Calculated properties

hcp scandium (space group P63/mmc, No. 194) was studied in GGA-PBEsol, where its resistivity times mean free path, ρλ (along c) equals 5.060 10⁻¹⁶ Ω m².
Within SevenNet-l3i5 (machine-learned potential), ZnCdMg2O4 (space group Pm, No. 6) (+1% biaxial strain in the (001) plane) is found to have an energy relative to the unstrained cell of 1.217 meV/atom and a mean in-plane stress, positive in tension of 1.460 GPa.
Within LAK, MoW2Nb3 (space group P3m1, No. 156) (-0.8% uniaxial strain along [11-20]) is found to have a calculated band gap of 0.0 eV.
Al8Fe4Gd (space group I4/mmm, No. 139) (-2.4% biaxial strain in the (001) plane, other dimensions held) was studied in MACE-MPA-0 (machine-learned potential), where its energy relative to the unstrained cell equals 15.74 meV/atom and its mean in-plane stress, positive in tension equals -7.617 GPa.
Within revPBE, zinc germanium dinitride (space group Ima2, No. 46) is found to have a density of states within about 0.2 eV of the Fermi level of 0.022 states/eV per atom.
Within r2SCAN+D3(BJ), Mo2Se3Te (space group P3m1, No. 156) (P3m1 order with 24% unlike pairs) is found to have a lattice constant a of 3.358 Å, a lattice constant c of 13.27 Å, a density of 7.129 g/cm³ and a mean distance to the nearest neighbour of 2.562 Å.
ZrWS2 (space group Pmm2) (-1% uniaxial strain along [010]) was studied in GGA-PBE, where its density of states within about 0.2 eV of the Fermi level equals 0.530 states/eV per atom, its mean Fermi velocity equals 4.690 10⁵ m/s and its uniaxial stress, positive in tension equals -2.383 GPa.
PbZnEr (space group F-43m, No. 216) (+1.5% biaxial strain in the (001) plane) was studied in GGA-PBEsol (remark: not the ground state), where its net moment equals 0.8 μB per atom.
FeMg3Te4 (space group P-4m2, No. 115) (+3.6% biaxial strain in the (110) plane, other dimensions held) was studied in DFT-LDA, where its mean distance to the nearest neighbour equals 2.734 Å, its shortest distance from Te to its first shell of neighbours equals 2.597 Å and its longest distance from Te to its first shell of neighbours equals 2.837 Å.
Within DFT-LDA, In4NPAs2 (space group Cm, No. 8) (+1.6% biaxial strain in the (001) plane) is found to have a volume of 24 Å³ per atom.
Mo3WTe8 (space group Pmm2, No. 25) (+0.8% biaxial strain in the (010) plane) was studied in HSE06@PBE, where its calculated smallest direct gap equals 1.314 eV.
Within GGA-PBEsol, In2GaAs3 (space group P3m1) (+1.5% biaxial strain in the (0001) plane) is found to have a strain normal to the (0001) plane of -0.919 %.
Within GGA-PBE, Al2Cr2Ti3C3 (space group R-3m, No. 166) is found to have a lattice constant a of 3.000 Å and a lattice constant c of 46.62 Å.
Al2CdTe4 (space group I-4, No. 82) (at 4 GPa) was studied in HSE06@PBE, where its calculated smallest direct gap equals 2.395 eV.
AlAuTe2 (space group P-3m1, No. 164) was studied in DFT-LDA, where its density of states within about 0.2 eV of the Fermi level equals 0.351 states/eV per atom and its mean Fermi velocity equals 7.085 10⁵ m/s.
Within DFT-LDA, vanadium monocarbide (space group P63/mmc, No. 194) (started as wurtzite) is found to have a density of 5.199 g/cm³, a mean distance to the nearest neighbour of 1.963 Å, a lattice constant a of 3.400 Å, a lattice constant c of 4.016 Å and a shortest distance from V to another atom of 1.963 Å. In the lab, VC (fcc, Fm-3m) shows a density of 5.83 g/cm³ (from lattice parameter).
4H-elemental silicon (space group P63/mmc, No. 194) (+1% biaxial strain in the (11-20) plane) was studied in GGA-PBE, where its volume equals 21 Å³ per atom. In experiments on unstrained Si (Fd-3m), the volume is 20.02 Å³/atom (298 K, diffraction).
TiZrSr2O6 (space group P4/mmm, No. 123) (at 15 GPa) was studied in GGA-PBE, where its lattice constant a equals 5.578 Å, its lattice constant c equals 3.977 Å, its density equals 5.507 g/cm³, its mean distance to the nearest neighbour equals 2.109 Å, its shortest distance from Zr to its first shell of neighbours equals 1.988 Å and its longest distance from Zr to its first shell of neighbours equals 2.035 Å.
Within PBE0@PBE, cubic boron monophosphide (+2.4% biaxial strain in the (001) plane) is found to have a calculated band gap of 2.1 eV. As measured, unstrained BP (zinc blende, F-43m) has a band gap of 2.0 eV.
A sheet of ScSbSe3 was studied in DFT-LDA, where its hole mass (harmonic mean over directions) equals 0.354 m_e.
Within HSE06@PBE, potassium niobium oxide (space group P4mm, No. 99) (+2.25% biaxial strain in the (001) plane, other dimensions held) is found to have a calculated band gap of 3.4 eV.
Hf2SSe3 (space group P3m1, No. 156) (-1% biaxial strain in the (0001) plane) was studied in MACE-MPA-0+D3(BJ) (machine-learned potential) (remark: without LO-TO splitting), where its top optical phonon equals 311 cm⁻¹.
Within HSE06@PBE, SbSI (space group Pnma) is found to have a calculated band gap of 2.2 eV. When SbSI (Pnma) is measured, the band gap is 1.88 eV.
NiPt7 (space group P2/m, No. 10) was studied in MEAM (force field), where its shear modulus (Hill average) equals 68.44 GPa, its Young's modulus (Hill average) equals 189.7 GPa, its Poisson's ratio (Hill average) equals 0.386, its longitudinal speed of sound in a polycrystal equals 4.258 km/s, its transverse speed of sound in a polycrystal equals 1.838 km/s and its elastic Debye temperature equals 253.0 K.